ZrBi2SrO6 in R3, rhombohedral; DFT (r2SCAN); lowest q = 0 optical phonon frequency ν_opt (minus sign if imaginary) 75.25 cm⁻¹; ⟨ε_∞⟩ 5.069; direction-averaged n(0) 2.251; n_e − n_o -0.077
CuCNO in P63mc, hexagonal; r2SCAN+D3(BJ); lowest q = 0 optical phonon frequency ν_opt (minus sign if imaginary) -86.88 cm⁻¹; ⟨ε_∞⟩ 3.913; direction-averaged n(0) 1.978
ordered Cs0.5Rb1.5Se in P-4m2, tetragonal; DFT-PBEsol; lowest q = 0 optical phonon frequency ν_opt (minus sign if imaginary) 44.41 cm⁻¹; ⟨ε_∞⟩ 3.481; direction-averaged n(0) 1.866
PdSiS3 in C2/m, monoclinic, -0.75% [010] uniaxial strain; r2SCAN+rVV10; lowest q = 0 optical phonon frequency ν_opt (minus sign if imaginary) 52.20 cm⁻¹
W3V2Zr2 in R-3m, rhombohedral; SevenNet-0 (machine-learned potential); lowest q = 0 optical phonon frequency ν_opt (minus sign if imaginary) 64.47 cm⁻¹
ScAgSe2 in R-3m, rhombohedral; DFT-PBEsol; lowest q = 0 optical phonon frequency ν_opt (minus sign if imaginary) 56.45 cm⁻¹
WSe3 in Pm-3m, cubic, under biaxial strain of +1.6% in the (001) plane; vdW-DF-cx (remark: doubtful); lowest q = 0 optical phonon frequency ν_opt (minus sign if imaginary) -80.65 cm⁻¹
Al2La6O in Fm-3m, cubic, +0.75% [110] uniaxial strain; MACE-MPA-0 (machine-learned potential); lowest q = 0 optical phonon frequency ν_opt (minus sign if imaginary) 15.62 cm⁻¹
SnAl2Sr3Ge in Imm2, orthorhombic; DFT-PBEsol; lowest q = 0 optical phonon frequency ν_opt (minus sign if imaginary) 56.07 cm⁻¹
BC8 Si, under biaxial strain of +1.5% in the (110) plane; DFT-PBEsol (remark: metallic, and in good metals electrons carry most of the heat; the lattice part leaves out scattering by electrons, so may be too high); lowest q = 0 optical phonon frequency ν_opt (minus sign if imaginary) 151.4 cm⁻¹; directionally averaged lattice thermal conductivity κ_L at 300 K 17.05 W/m·K; κ_l,avg (300 K, no isotope scattering) 17.38 W/m·K; vs expt.: unstrained Si (Ia-3): thermal conductivity 20 W/(m K) (polycrystal, 300 K, measured total)
ScPtAgIn in F-43m; BEEF-vdW; lowest q = 0 optical phonon frequency ν_opt (minus sign if imaginary) 75.05 cm⁻¹
Cd3Mg3Se5Te in P3m1, trigonal, -1.6% [0001] uniaxial strain; hybrid DFT (HSE06); lowest q = 0 optical phonon frequency ν_opt (minus sign if imaginary) 23.35 cm⁻¹
Gd2BiO2 in I4/mmm; HSE12; lowest q = 0 optical phonon frequency ν_opt (minus sign if imaginary) 54.96 cm⁻¹
BiTi2Sc2Sb in I4mm, tetragonal; hybrid DFT (HSE06); lowest q = 0 optical phonon frequency ν_opt (minus sign if imaginary) 81.98 cm⁻¹
ordered Ge0.625Si0.375 in Cm, monoclinic; PET-OMat-S (machine-learned potential); lowest q = 0 optical phonon frequency ν_opt (minus sign if imaginary) 69.06 cm⁻¹
RuGe2 in Pnnm, orthorhombic; DFT-PBEsol; lowest q = 0 optical phonon frequency ν_opt (minus sign if imaginary) -77.25 cm⁻¹
H3F2 in P1, triclinic, at p = 6 GPa; DFT (LDA); lowest q = 0 optical phonon frequency ν_opt (minus sign if imaginary) 78.90 cm⁻¹
BaSrAgBi in F-43m, at 2 GPa; BLYP; lowest q = 0 optical phonon frequency ν_opt (minus sign if imaginary) 57.21 cm⁻¹
VWTiC3 in P3m1, trigonal, under biaxial strain of -1% in the (10-10) plane; DFT (r2SCAN); lowest q = 0 optical phonon frequency ν_opt (minus sign if imaginary) 110.4 cm⁻¹
ZnLiKTe2 in P3m1, trigonal; LDA+U; lowest q = 0 optical phonon frequency ν_opt (minus sign if imaginary) 51.62 cm⁻¹
SnInCu2Pt2 in I4mm, tetragonal; MACE-MPA-0 (machine-learned potential); lowest q = 0 optical phonon frequency ν_opt (minus sign if imaginary) 66.16 cm⁻¹
kotulskite (PdTe) in P63/mmc, +1% biaxial strain in the (0001) plane; DFT-PBEsol; lowest q = 0 optical phonon frequency ν_opt (minus sign if imaginary) 67.15 cm⁻¹
AlNb4GeC2 in P-6m2, hexagonal; DFT-PBEsol; lowest q = 0 optical phonon frequency ν_opt (minus sign if imaginary) 91.67 cm⁻¹; ρ_ph(300 K) in the ab plane 13.19 μΩ-cm; phonon-limited resistivity along the c axis at 300 K 80.45 μΩ-cm; electron-phonon coupling parameter 0.319; average distance an electron travels between collisions at 300 K 9.197 nm
ZrPd2Sn in Fm-3m; BEEF-vdW; lowest q = 0 optical phonon frequency ν_opt (minus sign if imaginary) 90.56 cm⁻¹
BaMgAl3 in I-4m2; HISS; lowest q = 0 optical phonon frequency ν_opt (minus sign if imaginary) 112.8 cm⁻¹
RbReCl6 in R-3; DFT-PBEsol; lowest q = 0 optical phonon frequency ν_opt (minus sign if imaginary) 40.79 cm⁻¹
PtFrH in Cmcm, orthorhombic; BEEF-vdW; lowest q = 0 optical phonon frequency ν_opt (minus sign if imaginary) 21.80 cm⁻¹
MoTi3 in Amm2, orthorhombic; PET-OMat-S (machine-learned potential); lowest q = 0 optical phonon frequency ν_opt (minus sign if imaginary) 92.93 cm⁻¹
Cu2SrP4 in I4/mmm, tetragonal; PET-MAD-S 1.6 (machine-learned potential); lowest q = 0 optical phonon frequency ν_opt (minus sign if imaginary) 64.00 cm⁻¹
Zn3Au2Pt in P4/mmm, tetragonal, using the NiAu2Zn3 cell parameters; DFT (r2SCAN); lowest q = 0 optical phonon frequency ν_opt (minus sign if imaginary) 60.91 cm⁻¹
InAgHf2 in P4/mmm, tetragonal; DFT-PBEsol; lowest q = 0 optical phonon frequency ν_opt (minus sign if imaginary) 82.13 cm⁻¹; ρ_ph(300 K) in the ab plane 20.37 μΩ-cm; phonon-limited resistivity along the c axis at 300 K 34.35 μΩ-cm; electron-phonon coupling parameter 0.425; average distance an electron travels between collisions at 300 K 6.246 nm
PtBa4P in P2/m, monoclinic, under biaxial strain of -0.5% in the (010) plane; hybrid DFT (HSE06); lowest q = 0 optical phonon frequency ν_opt (minus sign if imaginary) 47.00 cm⁻¹